| Crystal | Space group | Case | Functional | Remark | Calculated smallest direct gap [eV] | experiment |
|---|---|---|---|---|---|---|
| CdI2-type hafnium diselenide | - | - | HSE06 hybrid DFT | - | 2.151 | smallest direct gap 2.02 eV (1T, reflectivity) |
| orthorhombic zirconium silicate (ZrSiO4) | Cmmm | - | HSE03 | - | 2.811 | - |
| TiGe3O8 | Immm | - | HSE06 hybrid DFT | - | 3.443 | - |
| orthorhombic beryllium lead fluoride BePbF4 | Pnma | - | rev-vdW-DF2 | - | 5.208 | - |
| CsRbBr2 | P4/mmm | on the lattice of CsRbCl2 | HSE06 hybrid DFT | - | 5.837 | - |
| monoclinic potassium nitrite (KNO2) | Cm | - | GW (G0W0 from PBE) | - | 6.987 | - |
| rhombohedral Ga2AlB3N6 | R3 | under 3 GPa | DFT-LDA | - | 1.643 | - |
| tetragonal ordered CsCl0.5Br0.5 | P4/mmm | - | revPBE | - | 4.728 | - |
| tetragonal rubidium zinc arsenide RbZn4As3 | P4/mmm | - | PBE0 | - | 1.238 | band gap 0.58 eV (polycrystal, Arrhenius fit of intrinsic resistivity above 595 K) |
| Li2SrTa2O7 | I4/mmm | - | DFT-LDA | - | 2.525 | Li2SrTa2O7 (Cmcm): optical gap 3.9 eV (roughly, at an unstated temperature, by diffuse reflectance, on a powder) |
| rhombohedral strontium scandium titanium oxide SrSc2TiO6 | R32 | - | HSE06 hybrid DFT | - | 3.615 | - |
| tetragonal Zr3SiO8 | P-4m2 | - | DFT (PBEsol) | - | 1.731 | - |
| rhombohedral ordered Sc0.8In0.2N | R-3m | - | DFT-LDA | - | 1.295 | - |
| ordered InTe0.5Se0.5 | - | 2D sheet | DFT-LDA | - | 1.094 | - |
| In2ClI | Amm2 | +1.5% uniaxial strain along [010] | DFT-LDA | - | 0.981 | - |
| wurtzite aluminum phosphide | P63mc | - | GW (G0W0 from PBEsol) | - | 3.252 | AlP (F-43m): smallest direct gap 3.62 eV (experimental value from Madelung's handbook) |
| zinc-blende Si0.5Ge0.5 | F-43m | +3.6% biaxial strain parallel to (110) | GW (G0W0 from PBEsol) | - | 1.464 | - |
| trigonal scandium indium aluminum oxide ScInAl2O6 | P-3m1 | - | GW (G0W0 from PBE) | - | 4.680 | - |
| tetragonal strontium zirconium hafnium oxide Sr2ZrHfO6 | I4/m | - | HSE06@PBE | - | 5.705 | - |
| germanium selenide (GeSe) | - | 2D sheet, uniaxially strained in-plane by +2%, normal to a shortest lattice vector, remaining dimensions unchanged | DFT (PBE) | - | 0.998 | - |
| orthorhombic indium gallium aluminum phosphide In3GaAlP5 | Imm2 | - | LAK | - | 2.058 | - |
| tetragonal silver copper chloride AgCuCl2 | P4/mmm | - | DFT (PBE) | doubtful: the gap is so narrow that the bands may be crossed or inverted | 0.936 | - |
| fluorite titanium dioxide | Fm-3m | - | DFT (PBEsol) | - | 1.819 | TiO2 (anatase, I41/amd): smallest direct gap 3.5 eV |
| monoclinic ZrPtS2Se2 | Pm | same cell size and shape as TiPtS2Se2 | GW (G0W0 from PBE) | - | 0.978 | - |